DFT results

Crystal & Symmetry & measured & Functional & Result \\
\hline
RuTc$_3$ & P6$_3$/mmc & - & DFT-r2SCAN & crystal density 11.70 g cm⁻³; energy above the lowest-energy combination of other phases -20 meV/atom; atomization energy per atom 6.32 eV/atom; density of states at the Fermi level 0.89 per eV per atom \\
CoHO$_2$ & P2$_1$2$_1$2$_1$ & CoHO2 (P63/mmc): volume 7.77 Å³/atom (diffraction) & r²SCAN+rVV10 & mean atomic volume 7 Å^3/atom \\